{"compound": "cubic GaAl3O6", "space_group": "#206", "method": "HSE06", "computed energy band gap [eV]": 6.2, "expt.": "GaAl3O6 (alloy, R-3c): band gap = 7.88 eV (film, XPS energy-loss onset)"}